{"compound": "HfNbV2C4", "space_group": "Cmmm", "method": "r2SCAN", "density [g/cm³]": 8.326, "mean distance to the nearest neighbour [Å]": 2.173, "lattice constant a [Å]": 6.213, "lattice constant b [Å]": 8.720, "lattice constant c [Å]": 3.102, "mean distance from the V site to its 6 nearest neighbours [Å]": 2.190}
{"compound": "O1 Sc2", "space_group": "P6_3mc, no. 186", "method": "WC", "remark": "doubtful: it includes the strain energy of another functional's geometry", "formation energy [eV/atom]": -2.1}
{"compound": "Hf3Zn2In", "space_group": "P4/mmm", "method": "r2SCAN+SOC", "volume [Å³/atom]": 19}
{"compound": "Cl6 In1 Mg1 Rb1", "space_group": "P312, no. 149", "method": "PET-OMAD-S (machine-learned potential)", "bulk modulus [GPa]": 16}
{"compound": "Ir1 Mo1 Sr1", "space_group": "P4/nmm, no. 129", "method": "PBEsol", "elastic constant C33 [GPa]": 71.35, "elastic constant C44 [GPa]": 27.67, "Drude plasma energy (mean over directions) [eV]": 3.660, "Drude plasma energy (in the basal plane) [eV]": 4.327, "Drude plasma energy (along c) [eV]": 1.655, "resistivity times mean free path, ρλ (mean over directions) [10⁻¹⁶ Ω m²]": 13.88}
{"compound": "Ge1 Ir1 Mo1", "space_group": "F-43m, no. 216", "method": "PET-MAD-S 1.6 (machine-learned potential)", "lowest optical phonon at the zone centre (negative if imaginary) [cm⁻¹]": 192.8}
{"compound": "Br2 Cl1 In1", "space_group": "Cm, no. 8", "method": "MS0", "theoretical band gap [eV]": 3.5}
{"compound": "Ta2AlC MAX phase", "space_group": "P63/mmc", "system": "-2% biaxial strain in the (11-20) plane", "method": "HSE06", "lowest optical phonon at the zone centre (negative if imaginary) [cm⁻¹]": 70.45}
{"compound": "Ti2W3S4Se6", "space_group": "P3m1", "method": "HSE06", "theoretical band gap [eV]": 0.0}
{"compound": "VMo3Cu4Al4", "space_group": "I4mm", "system": "at 8 GPa", "method": "r2SCAN+SOC", "density of states within about 0.4 eV of the Fermi level [states/eV per atom]": 0.442}
{"compound": "Au4 V1", "space_group": "C2/m, no. 12", "method": "SevenNet-l3i5 (machine-learned potential)", "volume [Å³/atom]": 17}
{"compound": "YNi2Si2", "space_group": "I4/mmm", "method": "r2SCAN", "volume [Å³/atom]": 15, "observed": "volume 14.97 Å³/atom (diffraction)"}
{"compound": "ordered In0.8Al0.2P0.6As0.4", "space_group": "R3m, no. 160", "method": "PBEsol", "hole mass (harmonic mean over directions) [m_e]": 0.087, "shear modulus (Hill average) [GPa]": 31.52, "Young's modulus (Hill average) [GPa]": 81.41, "elastic constant C11 [GPa]": 113.2, "elastic constant C12 [GPa]": 43.78}
{"compound": "ordered Mg0.5Hg0.25Zn0.25S", "space_group": "P3m1, no. 156", "system": "2 GPa", "method": "HISS", "theoretical smallest direct gap [eV]": 2.694}
{"compound": "Li1 Nb1 O6 Se1", "space_group": "R3, no. 146", "method": "r2SCAN", "density [g/cm³]": 4.889, "mean distance to the nearest neighbour [Å]": 1.821, "lattice constant a [Å]": 5.008, "lattice constant c [Å]": 12.89, "mean distance from the Se site to its 6 nearest neighbours [Å]": 1.788}
{"compound": "Lu1 Na1 Po2", "space_group": "R-3m, no. 166", "method": "PBEsol", "remark": "doubtful", "mean electronic relative permittivity": 9.513, "long-wavelength refractive index (mean over directions)": 3.084}